[PBEsol] Ruddlesden-Popper Ba3S7Zr2 [I4/mmm], (001) in-plane biaxial strain of -2.4%, no out-of-plane cell relaxation: computed smallest direct gap = 0.617 eV; vs experiment: unstrained Ba3S7Zr2 (P42/mnm): band gap 1.28 eV (single crystal, 295 K, photoluminescence peak)
[AM05] InLiSeTe [I212121], ε_biax = +1.5% in the (001) plane: computed smallest direct gap = 1.500 eV
[HSE06@PBE] ordered GaSe0.125S0.875 [P3m1], 0.5 GPa: computed smallest direct gap = 2.377 eV
[HSE06@PBE] cubic sodium metatantalate [Pm-3m]: computed smallest direct gap = 4.897 eV; vs experiment: NaTaO3 (orthorhombic perovskite, Pnma): band gap 4.0 eV